Calculated properties

Formula & Space group & Method & Remark & Formation energy [eV per atom] & experimental value \\
\hline
francium cesium tantalum oxide (FrCs$_{2}$TaO$_{4}$) & I$\bar{4}$2m & MS1 & - & -2.27 & - \\
Mg$_{2}$PAs$_{3}$ & Cmc2$_{1}$ & MS-PBEl & - & -0.26 & - \\
In$_{2}$P$_{2}$S$_{2}$Te$_{5}$Se & P1 & PBEsol & - & -0.10 & - \\
CaAlSiO$_{4}$F & C2/c & LDA & doubtful: it includes the strain energy of another functional's geometry & -3.48 & formation enthalpy = -2728 kJ/mol (298.15 K, thermodynamic retrieval using the calorimetric entropy) \\
MgAu2SiSe4 & Pmn21 & LDA & doubtful: it includes the strain energy of another functional's geometry & -0.37 & - \\
Sr$_{4}$SbBiO & I4mm & MACE-MPA-0+D3(BJ) (machine-learned potential) & - & -1.63 & - \\
rubidium indium scandium sulfide (Rb$_{2}$InScS$_{4}$) & P2/m & MACE-MPA-0 (machine-learned potential) & - & -1.28 & - \\
zinc platinum arsenide (ZnPtAs) & F$\bar{4}$3m & N12 & - & -0.31 & - \\
strontium lead selenide (SrPb$_{3}$Se$_{4}$) & Cmmm & PET-MAD-S 1.6 (machine-learned potential) & - & -1.11 & - \\
magnesium cadmium tin phosphide (MgCdSn$_{2}$P$_{4}$) & I$\bar{4}$ & PBEsol & - & -0.20 & - \\
lanthanum platinum zinc silicide (La$_{2}$PtZnSi$_{2}$) & P$\bar{6}$m2 & MS2 & doubtful: it includes the strain energy of another functional's geometry & -0.81 & - \\
scandium indium boride (Sc$_{3}$InB$_{4}$) & Pmmm & LDA & - & -0.77 & - \\
Sr2MgSb2 & Cmc21 & PBEsol & - & -0.94 & - \\
CuHg2GaTe4 & I-4 & PBEsol+D3(BJ) & doubtful: it includes the strain energy of another functional's geometry & -0.11 & - \\
HfTi2Pt9 & P-3m1 & r²SCAN+SOC & - & -0.96 & - \\
RbLiS & P4/nmm & HSE06 & - & -1.28 & - \\
Ta-Nb-Co-Ga compound Ta$_{2}$NbCo$_{6}$Ga$_{3}$ & Immm & r2SCAN & - & -0.38 & - \\
Cu-In compound CuIn$_{2}$ & Fm$\bar{3}$m & BEEF-vdW & - & 0.02 & - \\
Li$_{2}$TlAsBr$_{6}$ & R$\bar{3}$ & GAM & - & -1.00 & - \\
Hf$_{2}$TaC$_{2}$N & I4mm & AM05 & doubtful: it includes the strain energy of another functional's geometry & -1.19 & - \\
SnHfSiGeO$_{7}$ & P1 & optB88-vdW & doubtful: it includes the strain energy of another functional's geometry & -2.61 & - \\
Mo4Se3 & R-3m & rVV10 & - & 0.18 & - \\
cesium zinc indium chloride (CsZnInCl$_{6}$) & P312 & HSE06 & - & -1.48 & - \\
potassium thallium sulfide (KTlS) & P2$_{1}$/m & HSE06 & - & -0.79 & - \\